| compound | symmetry | case | measured | functional | calculated band gap [eV] |
|---|---|---|---|---|---|
| wurtzite aluminum nitride | - | +1% biaxial strain in the (0001) plane, other dimensions held | unstrained AlN (P63mc): band gap = 6.0 eV (direct) | HSE06@PBE | 5.3 |
| vacancy-ordered double perovskite rubidium hexachloroplatinate | Fm-3m | - | - | GLLB-SC | 3.3 |
| 3C-SiC | F-43m | +5.4% shear strain between [001] and [110] | unstrained SiC (β (cubic, diamond-type), F-43m): band gap = 2.2 eV | PBE0 | 2.6 |
| delafossite silver indium oxide | R-3m | +0.5% biaxial strain in the (0001) plane | unstrained AgInO2 (3-layer polytype, R-3m): band gap = 2.05 eV (powder, diffuse reflectance) | SCAN | 0.6 |
| Ti-Ta-Mo compound TiTaMo2 | Fm-3m | - | - | r2SCAN | 0.0 |
| sellaite (magnesium fluoride) | - | - | band gap = 12.2 eV | HSE06 | 9.3 |
| Pt-Rh compound PtRh | R-3m | - | - | r2SCAN+rVV10 | 0.0 |
| Ga2BAs2Sb | I-4m2 | - | - | LDA | 0.0 |
| zinc-blende aluminum phosphide | F-43m | at 1.5 GPa | AlP (zincblende, F-43m) at ambient pressure: band gap = 2.42 eV (300 K, indirect) | PBE0 | 3.0 |
| B1 magnesium oxide | - | +1.5% shear strain between [001] and [110] | unstrained MgO (Fm-3m): band gap = 7.8 eV | PBEsol | 4.6 |
| β-strontium cyanamide | - | -1.6% biaxial strain in the (0001) plane | - | HSE06@PBE | 4.5 |
| RbYS2 (rubidium yttrium sulfide) | R-3m | +0.8% biaxial strain in the (0001) plane | RbYS2 (R-3m): band gap = 4.04 eV (doped, band edge in photoluminescence excitation) | LDA (VWN) | 2.1 |